[r2SCAN] SnSiO4 (I41/amd): total magnetic moment per atom = 0.0 μB/atom
[r2SCAN] KDySiO₄ (Pnma): volume = 14 A^3/atom
[HSE06] paraelectric antimony sulfoiodide: computed minimum direct energy gap = 2.39 eV, computed electronic band gap Eg with SOC included = 2.03 eV; vs observed: smallest direct gap = 1.88 eV (paraelectric, along c, 298 K, E parallel to c, absorption edge), optical gap = 1.95 eV (paraelectric, 300 K, optical absorption edge)
[r2SCAN] (011) orthorhombic silver sulfate surface (Fddd): surface energy per unit area = 0.4 J m-2
[r2SCAN] (110) LiGdAg₃Ir₃(SO₄)₈ surface (P1̄) (remark: may be polar): surface energy per unit area = 0.7 J m-2
[r2SCAN] Y₂Be₂SiO₇ (C2/c): volume = 10 A^3/atom; vs observed: Y2Be2SiO7 (P-421m): volume = 10.50 Å³/atom (diffraction)
[r2SCAN] PtIn (P4/mmm): total magnetic moment per atom = 0.0 μB/atom
[r²SCAN+D4] Ge₁₆PF₃₁ (P1) (remark: the magnetic order is undecided): total magnetic moment per atom = 0.0 μB/atom
[r2SCAN] Ca₃Rh₄Ge₁₃ (Pm3̄n): computed band gap = 0.0 eV; vs observed: band gap = 0 eV (Pr3Rh2Sn13 type, cP40, a metal, no gap)
[r2SCAN] Li2CaAl2O2N2 (P42/m), (100) surface: surface energy per unit area = 1.1 J m-2
[r²SCAN+rVV10] Mg₂Zn₁₆P₆Se₉ (F222): total magnetic moment per atom = 0.0 μB/atom
[r²SCAN+rVV10] Ag2Al2TeS3 (C2): modulus of rigidity = 17 GPa, Young's modulus (Y) = 47 GPa